DFT results

With r2SCAN, we obtain for Ti$_{3}$IrSi$_{4}$ (Pm, monoclinic) (-0.75% uniaxial strain along [100]) a maximum first-shell bond length around silicon of 2.723 Å and a mean transverse strain ε$_{trans}$ of 0.238 %. Calculations on ZrSiGe$_{2}$ (P3m1, trigonal) with PBE yield a total DOS at the Fermi energy of 0.263 states/eV per atom and an average electron speed at the Fermi level of 1.987 10⁵ m/s. With PW91, we obtain for InGa2N3 (Cm) (-3% uniaxial strain along [010]) a V/N of 13 Å^3/atom. With PET-MAD-S 1.6 (machine-learned potential), we obtain for ZrHf$_{3}$Si$_{4}$ (Pm, monoclinic) a Hill-averaged shear modulus G$_{H}$ of 89.96 GPa and an isotropic Young's modulus in the Voigt–Reuss–Hill (VRH) scheme of 221.4 GPa. With LDA, we obtain for LiNbO3-type magnesium metasilicate (-3% uniaxial strain along [0001]) a calculated minimum direct energy gap of 5.400 eV. In experiments on unstrained MgSiO3 (enstatite, Pbca), the band gap is 8.8 eV (300 K, normal-incidence specular reflectance). With LDA, we obtain for CdZnO$_{2}$ (P3m1, trigonal) (-1.5% biaxial strain in the (0001) plane) a V/N of 13 Å^3/atom. Calculations on SbSeBr (antimony selenobromide) (Pnma, orthorhombic) with r²SCAN+D3(BJ) yield a calculated band gap of 1.5 eV. As measured, it has a band gap of 1.92 eV (single crystal, photoconductivity spectrum). With PET-MAD-S 1.6+D3(BJ) (machine-learned potential), we obtain for wurtzite CdS (P63mc) (-2.4% biaxial strain in the (0001) plane, other dimensions held) (remark: without LO-TO splitting) a highest Γ-point phonon frequency of 326 cm⁻¹. Experiment gives CdS (F-43m) a highest zone-centre phonon of 246 cm⁻¹ (film, 4.1 nm, 100 K, in situ resonant Raman). Calculations on Ti$_{2}$Ta$_{2}$Co$_{5}$Ni (P4mm, tetragonal) (+1% uniaxial strain along [001]) with PET-OMat-S (machine-learned potential) yield an E(ε) − E(0) of 0.752 meV/atom and a longitudinal stress in uniaxial tension (+) or compression (−) of 1.829 GPa. With PBEsol, we obtain for Hf$_{3}$TiAl$_{2}$C$_{2}$ (P$\bar{3}$m1, trigonal) (P-3m1 order with 0% unlike pairs) an enthalpy of formation of -0.7 eV atom⁻¹. Calculations on PtS (P42/mmc) with PBEsol yield a bulk modulus K of 149 GPa. Calculations on Ag$_{5}$CuSn$_{2}$ (Pmm2, orthorhombic) with PET-MAD-S 1.6 (machine-learned potential) yield a V/N of 18 Å^3/atom. Calculations on Nb$_{2}$CN (P4/mmm, tetragonal) (+3% uniaxial strain along [100]) with r2SCAN yield a DOS within ~0.2 eV of E$_{F}$ of 0.441 states/eV per atom, an average electron speed at the Fermi level of 7.919 10⁵ m/s, an E(ε) − E(0) of 12.76 meV/atom and a longitudinal stress in uniaxial tension (+) or compression (−) of 11.92 GPa. Calculations on NiAg (P$\bar{6}$m2, hexagonal) with revPBE yield a C13 of 72.06 GPa, a C33 of 208.3 GPa, a C44 of 35.92 GPa, a Poisson's ratio (Voigt–Reuss–Hill average) of 0.341, a longitudinal sound speed in the polycrystalline material of 4.426 km/s and a polycrystalline transverse sound velocity of 2.172 km/s. With LAK, we obtain for GeSi$_{2}$C$_{3}$ (P3m1, trigonal) a V/N of 11 Å^3/atom. With rev-vdW-DF2, we obtain for MnBi$_{2}$S$_{4}$ (R$\bar{3}$m, rhombohedral) a calculated density of 6.098 g/cc, a mean nearest-neighbour distance of 2.675 Å, a unit-cell parameter a of 3.918 Å, a c lattice constant of 36.94 Å and a S-site bond length averaged over the 3 nearest neighbours of 2.668 Å. Calculations on Mg$_{3}$Cd$_{2}$O$_{5}$ (I4/mmm, tetragonal) (+1.2% biaxial strain in the (100) plane) with vdW-DF-cx yield an E(ε) − E(0) of 2.868 meV/atom and an average in-plane stress (tensile positive) of 3.347 GPa. With r2SCAN, we obtain for Ba3Sn2 (P43212) (-0.5% uniaxial strain along [001]) a unit-cell parameter a of 6.675 Å, a c lattice constant of 17.97 Å, a calculated density of 5.386 g/cc, a mean nearest-neighbour distance of 3.336 Å, a smallest first-neighbour distance of barium of 3.538 Å and a maximum first-shell bond length around barium of 4.656 Å. Calculations on ScInN$_{2}$ (P4/mmm, tetragonal) with PBEsol (remark: without LO-TO splitting) yield a highest Γ-point phonon frequency of 507 cm⁻¹. With PBEsol, we obtain for InAlPAs (R3m) a calculated minimum direct energy gap of 0.755 eV. Calculations on InNaO (P4/mmm, tetragonal) with SevenNet-0 (machine-learned potential) yield an enthalpy of formation of -1.0 eV atom⁻¹. With PET-OMat-S (machine-learned potential), we obtain for Sn$_{5}$SiGe$_{6}$ (P31m, trigonal) (+1% biaxial strain in the (0001) plane) an E(ε) − E(0) of 2.114 meV/atom and an average in-plane stress (tensile positive) of 1.157 GPa. With PBEsol, we obtain for LuNi$_{4}$Sn (F$\bar{4}$3m, cubic) a calculated band gap of 0.0 eV. With PBEsol, we obtain for B2 NiGa (Pm-3m) (-2% biaxial strain in the (110) plane) a V/N of 12 Å^3/atom. In the lab, unstrained NiGa (Pm-3m) shows a volume of 12.02 Å³/atom (diffraction). With HSE06@PBE, we obtain for Pb3ZrHf2O9 (P4/mmm) (at 2.5 GPa) a calculated minimum direct energy gap of 3.493 eV. Calculations on rock salt rubidium chloride with PBEsol yield a calculated band gap of 4.9 eV. Experimentally, RbCl (Fm-3m) has a band gap of 8.5 eV (rock salt, mostly low-temperature values). With mBJ, we obtain for gaspéite (nickel carbonate) (+0.5% biaxial strain in the (0001) plane) a largest single-site spin moment (m$_{max}$) of 1.824 Bohr magnetons. In experiments on NiCO3 (R-3c), the ordered moment is 1.9 μB (for Ni, at 4.5 K, by neutron diffraction, on a powder). Calculations on a two-dimensional crystal of WSTe with PBEsol yield a mean nearest-neighbour distance of 2.514 Å, an out-of-plane distance between the outermost atoms of 3.386 Å, a unit-cell parameter a of 3.316 Å and a W-site bond length averaged over the 6 nearest neighbours of 2.561 Å. With HSE06, we obtain for Sr$_{2}$ZrVO$_{6}$ (P4/mmm, tetragonal) a total magnetic moment per atom of 0.1 Bohr magnetons per atom. With SCAN, we obtain for Ga$_{2}$TeSe (P$\bar{6}$m2, hexagonal) (-1.2% biaxial strain in the (0001) plane) a calculated band gap of 0.6 eV. As measured, GaTe0.5Se0.5 (alloy, monoclinic, C2/m) has a band gap of 1.8 eV (nanostructure, photoluminescence). With PBE0@PBE, we obtain for a two-dimensional crystal of Pd2TeSeS2 (biaxial strain ε_∥ = -1%) a calculated band gap of 2.7 eV. With LDA, we obtain for TiMo2PtS8 (P3m1) a DOS within ~0.4 eV of E$_{F}$ of 0.323 states/eV per atom.